First-principles data

AlN (F-43m) was studied in HSE06@PBE, where its calculated band gap equals 4.6 eV. When it is measured, the band gap is 5.4 eV (zincblende, 298 K).
Within DFT (PBE), a (11-20)-oriented slab of As2LiSn2 (film thickness ~8 Å) is found to have a calculated band gap of 0.0 eV.
Within DFT (PBE), InTl(110) surface (Imma) (d_slab = 8.4 Å) is found to have a calculated band gap of 0.0 eV. When bulk InTl (phase not stated) is measured, the band gap is 0 eV (a metal, no gap).
Within DFT (PBEsol), O12Si3TiZr2 (P2) is found to have a calculated band gap of 4.1 eV.
Within PBEsol0, InGaAsP (Pmn21) is found to have a calculated band gap of 1.8 eV.
Within WC, ordered Mg0.75Zn0.25S (Cmmm) is found to have a calculated band gap of 1.2 eV.
Within DFT (LDA), a (110) film of InP (about 12 Å thick, with As for the outermost P) is found to have a calculated band gap of 0.9 eV.
Mg2HfSnO6 (R3) was studied in WC, where its calculated band gap equals 3.9 eV.
rock-salt MgO(110) surface (d_slab = 14.9 Å) was studied in PBE0@PBE, where its calculated band gap equals 4.5 eV. When bulk MgO (Fm-3m) is measured, the band gap is 7.8 eV.
Cd2IP3 (C2/c) was studied in DFT (PBEsol), where its calculated band gap equals 1.1 eV. In the lab, it shows a band gap of 1.74 eV (powder).
Within DFT (PBE), L10 AuCu(110) surface (d_slab = 8.0 Å) is found to have a calculated band gap of 0.0 eV.
Within hybrid DFT (HSE06), rhombohedral NaNbO3 (R3c) is found to have a calculated band gap of 4.0 eV. In the lab, NaNbO3 (Pbcm) shows an optical gap of 3.5 eV (at an unstated temperature, by electron energy-loss spectroscopy, on a polycrystal).